DFT results

Crystal & Symmetry & System & Functional & Total magnetic moment per atom [Bohr magnetons per atom] & lab value \\
\hline
brunogeierite (GeFe2O4) & - & (110) plane strained biaxially by +2.4%, remaining dimensions unchanged & DFT (PBEsol) & 1.1 & - \\
Mn-Co-Ni compound Mn2Co3Ni3 & P4mm & - & DFT (PBEsol) & 1.4 & - \\
yttrium manganese oxide (Y2Mn2O7) & Fd-3m & -0.75% uniaxial strain parallel to [001] & DFT (PBEsol) & 0.5 & unstrained Y2Mn2O7 (Fd-3m): saturation moment per atom = 0.4818 μB (powder, 5 K, magnetization versus field) \\
FeCoPtNi & Pmmm & - & DFT (PBE) & 1.4 & FeCoPtNi (alloy, Fm-3m): saturation moment per atom = 1.452 μB (50 K, isothermal magnetization) \\